Simulation summary

Calculations on InAl4P4Sb [R3m] with PET-OMat-S (machine-learned potential) yield a shear modulus (Hill average) of 35.68 GPa, a Young's modulus (Hill average) of 91.00 GPa, an elastic constant C11 of 116.8 GPa, an elastic constant C12 of 42.15 GPa, an elastic constant C13 of 38.09 GPa and an elastic constant C33 of 137.5 GPa.
With r2SCAN, we obtain for orthorhombic Nb2CN [Amm2] a resistivity at 300 K of 62.0 μΩ cm.
Calculations on chalcopyrite AgInSe2 [I-42d] with r2SCAN (remark: without LO-TO splitting) yield a highest zone-center phonon of 207 cm-1. As measured, it has a highest zone-centre phonon of 219 cm⁻¹ (single crystal, polarised far-infrared reflectivity at room temperature).
Calculations on K2AgSb [Cmcm] (-2.25% uniaxial strain along [100]) with HSE06 yield a calculated band gap of 1.66 eV.
With PET-OMAD-S+D3(BJ) (machine-learned potential), we obtain for cubic Sc5CuS8 [F-43m] (remark: without LO-TO splitting) a highest zone-center phonon of 394 cm-1.
With LDA, we obtain for orthorhombic WPt [Pmma] a density of states within about 0.2 eV of the Fermi level of 0.641 states/eV per atom and a mean Fermi velocity of 4.115 10⁵ m/s.
Calculations on tetragonal YAgCuSi2 [I-4m2] with PBEsol yield a lowest optical phonon at the zone centre (negative if imaginary) of 117.0 cm⁻¹, a resistivity from phonons at 300 K (in the basal plane) of 10.16 μΩ cm, a resistivity from phonons at 300 K (along c) of 11.83 μΩ cm, an electron-phonon coupling constant λ of 0.180 and an electrons' mean free path at 300 K of 19.47 nm.
Calculations on hexagonal RuGeSi [P-62m] with optB88-vdW yield a volume of 15.2 Å³/atom.
Calculations on tetragonal CaScAs [P4/nmm] with MACE-MPA-0 (machine-learned potential) yield a lowest optical phonon at the zone centre (negative if imaginary) of 92.49 cm⁻¹.
With HSE06, we obtain for rhombohedral Cs2B2ZrO6 [R-3m] a calculated band gap of 5.21 eV.
Calculations on Sc2AsSe [Pmmn] with PET-OMAD-S (machine-learned potential) (remark: without LO-TO splitting) yield a highest zone-center phonon of 266 cm-1.
Calculations on PdSnSeS2 [C2/m] with r2SCAN+rVV10 yield a mean distance from Se to its 2 nearest neighbours of 2.454 Å and a mean distance from S to its 2 nearest neighbours of 2.383 Å.